{"formula": "SbBr3", "sg": "P-1", "case": "at 4 GPa", "xc": "SevenNet-l3i5+D3(BJ) (machine-learned potential)", "volume per atom [Å³ per atom]": 28.4, "lab value": "SbBr3 (P212121) at ambient pressure: volume = 34.39 Å³/atom (diffraction)"}